Calculated properties

compound & symmetry & system & functional & result & lab value \\
\hline
Zr3Ti3Zn2Si & No. 189 & - & DFT-r2SCAN & average volume per atom 18.1 Å³/atom & - \\
Fe2Co3 & I4/mmm & - & PET-OMat-S (machine-learned potential) & heat of formation -0.03 eV/atom & - \\
Co3SiAl2 & No. 123 & - & DFT-PBEsol & lowest optical phonon frequency at Γ (imaginary shown as negative) 153.8 cm-1 & - \\
Na2SnTeO6 & No. 146 & +1% uniaxial strain parallel to [0001] & MGGAC & computed E_gap 3.79 eV & - \\
HfSi & No. 194 & - & DFT-PBEsol & average volume per atom 23.3 Å³/atom & HfSi (Pnma): volume = 16.97 Å³/atom (diffraction) \\
Mg4IrCu & No. 97 & - & rev-vdW-DF2 & heat of formation -0.28 eV/atom & - \\
YGa4ScN6 & No. 156 & - & SevenNet-l3i5 (machine-learned potential) & average volume per atom 13.3 Å³/atom & - \\
TlSeO3F & No. 11 & - & DFT-HSE06 & average volume per atom 16.3 Å³/atom & - \\
Ge3S5Te & No. 157 & - & rVV10 & second-order elastic constant C44 7.56 GPa; Poisson's ratio (Voigt–Reuss–Hill average) 0.315 & - \\
IrCu3Al2 & Cmmm & - & DFT-PBEsol & θD^el 370.9 K & - \\
MgY2Ag & No. 123 & - & vdW-DF3-opt1 & θD^el 267.1 K & - \\
LiSnBr3 & No. 11 & +3.38% [100]/[010] shear strain & HSE12s & computed smallest direct gap 3.512 eV & - \\